{"formula": "NaSnP", "sg": "P6_3mc", "case": "+3% biaxial strain in the (10-10) plane, other dimensions held", "xc": "AM05", "calculated direct gap Eg,dir [eV]": 0.944}
{"formula": "Cd2Ta2O7", "sg": "Fd-3m", "xc": "GLLB-SC", "calculated direct gap Eg,dir [eV]": 4.482}
{"formula": "hafnium zirconate (HfZrO4)", "sg": "P-4m2", "case": "-1.2% biaxial strain in the (100) plane", "xc": "AM05", "calculated direct gap Eg,dir [eV]": 4.181}
{"formula": "silver monobromide (AgBr)", "sg": "F-43m", "experimental value": "AgBr (phase not stated): smallest direct gap = 4.44 eV (4.2 K, exciton peak plus binding energy, optical absorption)", "xc": "PBE0", "calculated direct gap Eg,dir [eV]": 2.655}
{"formula": "MgZn7S6Se2", "sg": "P3m1", "case": "+3% biaxial strain in the (0001) plane", "xc": "PBEsol", "calculated direct gap Eg,dir [eV]": 1.513}
{"formula": "zinc tin trioxide (ZnSnO3)", "sg": "R32", "experimental value": "ZnSnO3 (R-3): optical gap = 3.7 eV (at an unstated temperature, by optical absorption)", "xc": "HSE06@PBE", "calculated direct gap Eg,dir [eV]": 2.899}
{"formula": "ZrCoBi", "sg": "F-43m", "case": "+1.5% biaxial strain in the (110) plane", "xc": "GLLB-SC", "calculated direct gap Eg,dir [eV]": 1.951}
{"formula": "8H-SiC", "sg": "P63mc", "case": "+0.5% uniaxial strain along [1-100]", "experimental value": "unstrained SiC (3C, F-43m): smallest direct gap = 6.0 eV (298 K)", "xc": "HSE06@PBE", "calculated direct gap Eg,dir [eV]": 3.872}
{"formula": "Sb2Se2Te", "case": "sheet, +1.5% biaxial strain in its plane", "xc": "r2SCAN", "calculated direct gap Eg,dir [eV]": 1.062}
{"formula": "HfSSe", "sg": "P3m1", "case": "at 1 GPa", "xc": "GW (G0W0 from PBE)", "calculated direct gap Eg,dir [eV]": 2.326}
{"formula": "LiSbTe2", "sg": "P-3m1", "xc": "PBEsol", "calculated direct gap Eg,dir [eV]": 0.752}
{"formula": "Ga3InAlN5", "sg": "Cm", "xc": "r2SCAN", "calculated direct gap Eg,dir [eV]": 1.957}
{"formula": "1T-HfS2", "sg": "P-3m1", "case": "+1.6% biaxial strain in the (0001) plane", "xc": "GW (G0W0 from LDA)", "calculated direct gap Eg,dir [eV]": 2.865}
{"formula": "SnSi2GeO8", "sg": "P-4m2", "xc": "HSE03", "calculated direct gap Eg,dir [eV]": 4.946}
{"formula": "zinc-blende tin monocarbide", "xc": "GW (G0W0 from PBE)", "calculated direct gap Eg,dir [eV]": 1.027}
{"formula": "cubic Ca3NAs", "xc": "HSE06@PBE", "calculated direct gap Eg,dir [eV]": 1.798}